[DFT (PBE)] Sb2O3 in P42/nmc, #137: atomic volume = 18 Å³/atom [experimental value: Sb2O3 (Fd-3m): volume 17.17 Å³/atom (diffraction)]
[r²SCAN+D3] BiSbTe3 in R3m, #160: atomic volume = 34 Å³/atom
[r²SCANh] KAl3P2S2 in P-4m2, #115: atomic volume = 24 Å³/atom
[DFT (PBE)] KAgF4 in I4/mcm: atomic volume = 18 Å³/atom [experimental value: volume 16.17 Å³/atom (diffraction)]
[r²SCAN+U] Sr4NiRuO8 in Cmmm, #65: atomic volume = 13 Å³/atom
[r²SCAN+rVV10] Ba2SnTeS2 in Cm, #8: atomic volume = 34 Å³/atom
[DFT (PBEsol)] Ti3O in P63/mcm, #193: atomic volume = 13 Å³/atom [experimental value: Ti3O (P-31c): volume 13.72 Å³/atom (diffraction)]
[DFT (PBE)] ZnNi3O4 in C2/m, #12: atomic volume = 9 Å³/atom
[r²SCAN+rVV10] BiPtBr in P213, #198: atomic volume = 25 Å³/atom
[r2SCAN meta-GGA] EuHBr in P4/nmm, #129: atomic volume = 21 Å³/atom
[r2SCAN meta-GGA] Zr3Ni3SnGe2 in I-4m2, no spin: atomic volume = 18 Å³/atom
[DFT (PBE)] KAlH4 in I41/a: atomic volume = 16 Å³/atom [experimental value: volume 15.62 Å³/atom (diffraction)]
[r2SCAN meta-GGA] CsScSiO4 in F-43m, #216: atomic volume = 20 Å³/atom
[r2SCAN meta-GGA] YGaO3 in P63/mmc, #194: atomic volume = 12 Å³/atom
[r2SCAN meta-GGA] Ca2CuO3 in Immm: atomic volume = 12 Å³/atom [experimental value: volume 12.56 Å³/atom (diffraction)]
[r2SCAN meta-GGA] K2PdBi2 in Cmcm, #63: atomic volume = 37 Å³/atom